How well do first-principles methods describe BeP2O6 (P21/c)?

### Volume
| source | value | notes |
|---|---|---|
| r²SCAN | 11.6 Å³/atom | calculated |
| expt. | 11.51 Å³/atom | diffraction |